DFT results

crystal, space group, system, method, remark, result
AlB2-type ZrB2, -, spin-orbit: if heavy, "phonons alone in r2SCAN, at 300 K", -, "ρ_ph(300 K) from r2SCAN with any SOC correction 5.16 μΩ-cm; r2SCAN electron mean free path at 300 K, including any spin-orbit correction 47.2 nm"
KMo3Te3, P63/m, -, r²SCAN, -, modulus of elasticity in shear 19 GPa; Young's modulus of elasticity 46 GPa
rock-salt LaN, Fm-3m, "temperature: 600, bands: hse06, doping: 19", "Boltzmann transport at a constant relaxation time (r2SCAN's bands fitted to HSE06's, with spin-orbit coupling)", -, "CRTA Seebeck coefficient α at n_h = 10¹⁹ cm⁻³ and T = 600 K 487 μV K⁻¹; conductivity mass of holes (p = 10¹⁹ cm⁻³, T = 600 K) 0.71 m0; N_v*K* (p-type, 10¹⁹ cm⁻³, 600 K) 5.5; power factor S²σ at optimal hole doping at 600 K for a relaxation time of 10 fs 75.0 μW/(cm K²); p-type PF_max (best axis, 600 K, τ = 10 fs) 75.0 μW/(cm K²); peak σS² along the most favourable axis relative to σS² along the least favourable axis at equal p-type doping (600 K) 1.0"
InSiTe3, No. 162, -, r2SCAN+rVV10, -, cell volume per atom 31.3 Å³ per atom
InGe2P (010), No. 8, -, r2SCAN+rVV10, -, surface energy σ 0.93 J m⁻²
K2Mg3Te4, No. 8, -, r2SCAN+rVV10, -, lowest Γ-point optical vibrational wavenumber 37 cm^-1; wavenumber of the highest vibrational mode at the Brillouin zone center with TO–LO splitting 321 cm^-1; mean polar phonon frequency 65 cm^-1
tetragonal zircon BiVO4 (310), No. 141, -, r²SCAN, -, surface energy σ 0.46 J m⁻²
Na2BaCd4, No. 139, pH: 7, "a Pourbaix diagram (r2SCAN, with tabulated energies of ions and oxides)", -, "Pourbaix decomposition energy at pH 7 and 0 V 1.48 eV per atom; mole fraction of constituent elements other than O and H leached or evolved as gas at 0 V, pH 7 100 %; volume of oxygen-bearing solid decomposition products relative to the original volume at 0 V and pH 7 0.0"
MgNiO3, No. 148, -, r2SCAN+U+rVV10, -, calculated band gap 1.91 eV
SiSe, No. 36, -, HSE06+D3, -, "maximum phonon frequency ω_max at Γ (HSE06, no NAC) 559 cm^-1; HSE06-calculated scattering efficiency S of the strongest Raman band above 50 cm⁻¹ 4669.3 10⁻⁹ per cm and steradian; area of the dominant Raman line normalised to that of the whole spectrum, from the HSE06 hybrid functional 45 %; HSE06 differential Raman cross section per unit volume summed over all non-LO lines above 50 cm⁻¹ 10383.6 10⁻⁹ per cm and steradian; wavenumber of the most intense Raman band calculated with HSE06 67 cm^-1"
NaNbTe2, No. 194, "carriers: holes, per-atom: 0.1", GGA-PBEsol, -, superconducting transition temperature at a doping of 0.1 holes per atom 0.7 K; anisotropic T_c at a doping of 0.1 holes per atom 1.3 K; electron-phonon coupling constant λ at a doping of 0.1 holes per atom 0.42; logarithmic average phonon frequency ω_log at 0.1 holes per atom 11.6 meV
Cs2Te (011), No. 62, -, r2SCAN+rVV10, -, surface energy σ 0.25 J m⁻²
BaSrZn4P4, No. 164, carriers: electrons, "PBEsol, with HSE06's band energies", -, "electron mobility along the highest-mobility axis (full matrix elements) 92 cm²/Vs; electron mobility perpendicular to the c axis in a tetragonal, trigonal or hexagonal crystal 92 cm²/Vs; electron mobility along the c axis of a tetragonal, trigonal or hexagonal crystal 12 cm²/Vs; weighted electron mobility μ(m*_DOS/m_e)^(3/2) 120 cm²/Vs; momentum relaxation time τ_m of electrons 18 fs; absolute value of the Seebeck coefficient S at n = 10¹⁸ cm⁻³ (n-type, same model) 500 μV K⁻¹"
FePd3, P63/mmc, -, r²SCAN, -, cell volume per atom 14.4 Å³ per atom
K2MnV2O7 (001), No. 113, -, r2SCAN+U, -, ionization potential 3.52 eV
Sn4SiTe5 (11-20), No. 160, -, r2SCAN+rVV10, perhaps lowered by a distortion, surface energy σ 0.41 J m⁻²